formula & space group & system & functional & remark & calculated energy gap [eV] & experimental value \\
\hline
Cr$_2$TiS$_4$ & C2/m & - & DFT-HSE06 & - & 0.00 & - \\
Al2GaBAs4 & P-42m & +2.4% biaxial strain in the (001) plane, other dimensions held & DFT (LDA) & - & 0.48 & - \\
TaSbO$_5$ & I4mm & at 7.5 GPa & HSE06@PBE & - & 4.01 & - \\
monoclinic HfO2 & P21/c & +3% uniaxial strain along [010], other dimensions held & DFT-PBE & - & 4.01 & unstrained HfO2 (monoclinic, P21/c): band gap 5.7 eV \\
IrCu & P4/mmm & on the lattice of NiCu & DFT-PBE & - & 0.00 & - \\
Sc$_3$GaN$_4$ & R$\bar{3}$m & - & DFT-PBEsol & - & 0.26 & - \\
příbramite (CuSbSe2) & Pnma & - & B3LYP & - & 1.61 & band gap 1.09 eV (approximate value) \\
LiCrO$_2$ & C2/m & - & DFT-HSE06 & - & 4.67 & - \\
Cs$_2$Se$_3$ & Cmc2$_1$ & - & PBE0@PBE & - & 2.16 & - \\
TlH2F & P4/mmm & - & SCAN & - & 0.00 & - \\
HfZrO4 & P21 & +1.2% biaxial strain in the (010) plane & PBE0@PBE & - & 6.43 & - \\
WMoN2 & P3m1 & +2.25% uniaxial strain along [0001], other dimensions held & DFT-PBE & - & 0.00 & - \\
TiO$_2$-II & Pbcn & - & DFT-HSE06 & - & 4.18 & TiO2 (Pbcn): optical gap 3.18 eV (nanostructure, roughly, taken as an indirect gap, at an unstated temperature, by EELS and diffuse reflectance, on a nanocrystalline powder) \\
m-ZrO$_2$ & - & at 16 GPa & HSE06@PBE & - & 6.26 & ZrO2 (P21/c) at ambient pressure: band gap 5.5 eV \\
SnZrTi$_2$O$_8$ & Pmm2 & - & DFT-PBE & - & 2.37 & - \\
8H-SiC & P6$_3$mc & -3% uniaxial strain along [0001] & HSE06+D4 & - & 2.45 & unstrained SiC (8-layer polytype, P63mc): band gap 2.8 eV (optical) \\
Mg$_3$CuO$_4$ & Pm$\bar{3}$m & - & DFT-PBEsol & - & 0.00 & - \\
Cu$_2$GaAlO$_4$ & P$\bar{3}$m1 & +2.4% biaxial strain in the (0001) plane, other dimensions held & GW (G0W0@PBE) & doubtful: the k-points may have missed a band edge, or a crossing of bands & 2.39 & unstrained CuAl0.5Ga0.5O2 (alloy, R-3m): band gap 2.84 eV (optical absorption) \\
GaTe & - & two-dimensional (2D) nanosheet, +1.5% biaxial strain in its plane & rev-vdW-DF2 & - & 1.29 & - \\
TaSe$_2$ & P6$_3$/mmc & +0.75% biaxial strain in the (0001) plane & DFT-PBE & - & 0.00 & unstrained TaSe2 (2H, P63/mmc): band gap 0 eV (a metal, no gap) \\
Ni8GeSi7 & Pm & +3.6% uniaxial strain along [001] & DFT-PBEsol & - & 0.00 & - \\
Al$_2$SeS & P$\bar{3}$m1 & - & GW (G0W0@PBE) & - & 2.12 & - \\
Cd$_3$ZnSe$_2$Te$_2$ & Cm & -1% uniaxial strain along [001] & HSE06@PBE & - & 1.22 & - \\
PdSO & R3m & - & PBE+D3(BJ) & - & 0.58 & - \\